Within SevenNet-l3i5 (machine-learned potential), AuInSeTe (P3m1) (2 GPa) is found to have a V/N of 30.5 Å³ per atom.

IrCuAl4 (P4/mmm) was studied in MACE-MPA-0 (machine-learned potential), where its V/N equals 16.7 Å³ per atom.

Within r2SCAN, CaCdMg2O4 (Cm) is found to have a V/N of 14.4 Å³ per atom.

MnSe (manganese(II) selenide) (R-3m) was studied in BLYP, where its V/N equals 21.1 Å³ per atom. Experiment gives MnSe (P63mc) a volume of 24.70 Å³/atom (diffraction).

Within PET-OMat-S (machine-learned potential), CCaFKO3 (P-6m2) (biaxial ε∥ = -2.4%, (0001) plane) is found to have a V/N of 14.3 Å³ per atom. Experiment gives unstrained CCaFKO3 (P-6m2) a volume of 14.34 Å³/atom (295 K, diffraction).

rock-salt titanium mononitride was studied in rSCAN, where its V/N equals 9.5 Å³ per atom. Experiment gives it a volume of 9.49 Å³/atom (diffraction).

Sr3ZrHfTiO9 (Amm2) (+0.75% biaxial strain in the (100) plane) was studied in r2SCAN, where its V/N equals 13.5 Å³ per atom.

Within MACE-MPA-0 (machine-learned potential), CdTe2Zn (Pmn2_1) is found to have a V/N of 33.2 Å³ per atom.

HfO4Sn (Cmmm) (biaxial ε∥ = +0.5%, (001) plane) was studied in PBE, where its V/N equals 12.8 Å³ per atom.

Within PBEsol, O5TaW (Amm2) is found to have a V/N of 13.5 Å³ per atom.

SiO2 (Fd-3m) was studied in PBEsol, where its V/N equals 17.1 Å³ per atom. Measurements on it find a volume of 15.04 Å³/atom (diffraction).

Hf5N6Ti (P4/mmm) (uniaxial strain ε = -2% along [100]) was studied in PET-OMAD-S (machine-learned potential), where its V/N equals 11.0 Å³ per atom.

Within LDA, Ag2Li (P2/m) (uniaxial strain ε = +0.5% along [010]) is found to have a V/N of 15.0 Å³ per atom.

Within PBEsol, Ag2Au3Sn (C2/m) is found to have a V/N of 17.9 Å³ per atom.

Within PBE, Ge2InMnSr2 (Pnma) is found to have a V/N of 25.3 Å³ per atom.

CuCrO2 (copper(I) chromite) (C2/m) was studied in PBEsol, where its V/N equals 10.5 Å³ per atom. As measured, CuCrO2 (R-3m) has a volume of 10.91 Å³/atom (diffraction).

Within PBEsol+D3, F6LiMg2Na (Amm2) (biaxial ε∥ = +1%, (100) plane) is found to have a V/N of 10.6 Å³ per atom.

GeO8Sn7 (Cm) was studied in rev-vdW-DF2, where its V/N equals 17.6 Å³ per atom.

Within LDA, SnO (stannous oxide) (C2/m) is found to have a V/N of 17.3 Å³ per atom. In the lab, SnO (P4/nmm) shows a volume of 17.48 Å³/atom (diffraction).

Ga2SSe (P6_3mc) (biaxial ε∥ = -1%, (0001) plane) was studied in BLYP+D3(BJ), where its V/N equals 22.6 Å³ per atom.

AsB2Sb (P3m1) was studied in PBE, where its V/N equals 16.1 Å³ per atom.

Heusler Ag2LiSn was studied in PBEsol, where its V/N equals 17.4 Å³ per atom. As measured, it has a volume of 17.90 Å³/atom (293 K, diffraction).

NiSi2 (nickel disilicide) (Fm-3m) (8 GPa) was studied in r2SCAN, where its V/N equals 12.4 Å³ per atom. Experimentally, NiSi2 (Fm-3m) at ambient pressure has a volume of 13.17 Å³/atom (diffraction).

Within PBEsol, Co3Ni2Si10 (C2/m) (-1.5% biaxial strain in the (001) plane) is found to have a V/N of 12.4 Å³ per atom.